crystal	symmetry	case	measured	theory	calculated VBM–CBM gap [eV]
CdPb2S3	Immm	-	-	PBEsol	0.42
Ti3TaAl2N2	P3m1	-	-	HISS+SOC	0.00
InGaSTe	Pm	-1% biaxial strain in the (001) plane	-	TASK	1.31
tetragonal AuCuHgGeS4	I-4	using the AuCuHgSiS4 cell parameters	-	HSE06	0.80
rhombohedral GaS	R-3m	-	GaS (3-layer polytype, R-3m): band gap = 2.55 eV (film, room-temperature photoluminescence)	r²SCAN+rVV10	1.94
tetragonal NaGaSe2	I-42d	-	-	mTASK	3.84
monoclinic CsClF2	C2/m	-	-	WC	3.65
monoclinic KNa2TlBrCl3	Pm	under biaxial strain of -1.5% in the (001) plane	-	HSE06	4.41
monoclinic MgIn2Cl4	C2/m	-	-	r2SCAN	2.62
tetragonal LaCuTe	P4/nmm	using the LaAuTe cell parameters	-	HISS	0.00
cubic InMgF3	Pm-3m	-	-	evGW@r²SCAN	5.59
tetragonal ZnP2	I4_122	-	ZnP2 (P41212): band gap = 2.22 eV (4.2 K, indirect absorption edge)	evGW0@r²SCAN	1.74
monoclinic Sr3La3P3TeSe2	Cm	-	-	HSE06	1.59
BaSrLaTaO6	Cm	-	-	HSE06	5.21
monoclinic Cu2Al2SeS3	Pm	-	-	HSE06	3.86
monoclinic KHF	C2/m	-	-	PBEsol+D4	6.39
Cu2Sc2SeSTe2	C2	on the lattice of Cu2Ga2SeSTe2	-	HISS	1.60
rhombohedral SnPS3	R-3	-	-	HSE06	2.09
PNO	Cc	-	-	evGW0@r²SCAN	7.97
Mg2LuNbO6	R3	-	-	MVS	4.32
trigonal RuIr2Si2	P-3m1	-	-	HSE06	0.00
monoclinic LiPbBr3	P2_1/m	-	-	RS-DDH	4.68
cubic perovskite SrFeO3	-	-	SrFeO3 (Pm-3m): band gap = 0.0 eV (film, ellipsometry)	HSE12	0.00
trigonal Ti2Sn3S7Se3	P3m1	-	-	PBEsol+DMFT	0.25